First-principles data

tsumoite (bismuth monotelluride) was studied in PBE+D3(BJ), where its volume per atom equals 33 A^3/atom. As measured, it has a volume of 33.89 Å³/atom (diffraction).

Within MACE-MPA-0 (machine-learned potential), Mg3Cd5S7Se (P3m1) is found to have a Hill shear modulus of 15.13 GPa, a VRH Young's modulus of 41.27 GPa, a second-order elastic constant C11 of 72.05 GPa, a second-order elastic constant C12 of 44.80 GPa, a second-order elastic constant C13 of 34.37 GPa and a second-order elastic constant C33 of 82.16 GPa.

Within LDA, ZrCl4 (P2/c) is found to have a conduction-band effective mass of 2.22 m_0.

ordered W0.75Mo0.25O3 (Pmm2) (-3% uniaxial strain along [010]) was studied in SevenNet-0 (machine-learned potential), where its strain energy equals 7.689 meV per atom and its axial stress under uniaxial loading (tensile positive) equals -5.621 GPa.

Within PBE, MoIr (P-3m1) (on the lattice of RuIr) is found to have a calculated VBM–CBM gap of 0.0 eV. Experimentally, unstrained MoIr (Pmma) has a band gap of 0 eV (a metal, no gap).

Within rev-vdW-DF2, ordered CdTe0.5Se0.5 (P4/mmm) is found to have a volume per atom of 26 A^3/atom.

Within PBEsol, a two-dimensional structure of molybdenum(IV) sulfide is found to have an E_vac − E_VBM of 5.9 eV.

Within PBEsol, TiTa2NbC4 (R3m) (-1% biaxial strain in the (0001) plane) is found to have a lattice strain Δd/d0 of the (0001) planes of 0.676 %.

Within RPBE, Pb2ZrHfO6 (P4/mmm) is found to have a volume per atom of 15 A^3/atom.

Within LDA, ZrSi2O6 (C222) is found to have a calculated Eg (direct) of 5.092 eV.

K6IrCrF12 (R-3m) was studied in LDA, where its net magnetization equals 0.1 Bohr magnetons per atom.

K6NBr3 (Fm-3m) was studied in PBEsol, where its lowest ω_opt(Γ) (< 0 if imaginary) equals -57.18 cm^-1.

Within PBE, CoFe (C2/c) is found to have a DOS near EF (about ±0.4 eV) of 0.744 states/eV per atom, a DOS spin polarization near EF of -55.43 %, a largest atomic spin magnetic moment of 2.656 μB and an E − E(P21/m ordering) of -25.86 meV per atom. Measurements on CoFe (Pm-3m) find an ordered moment of 2.8 μB (for Fe, ordered alloy, approximate, neutron diffraction and magnetization).

Na3Cl2Br (I4/mmm) (+3% biaxial strain in the (110) plane, other dimensions held) was studied in SevenNet-0 (machine-learned potential), where its lowest ω_opt(Γ) (< 0 if imaginary) equals 54.95 cm^-1.

ScInN2 (R-3m) (+1.5% uniaxial strain along [1-100]) was studied in r2SCAN (remark: doubtful: it includes the strain energy of another functional's geometry), where its strain energy equals 5.635 meV per atom.

ordered TiSi0.5Ge0.5 (Pmmm) was studied in LDA, where its volume per atom equals 15 A^3/atom.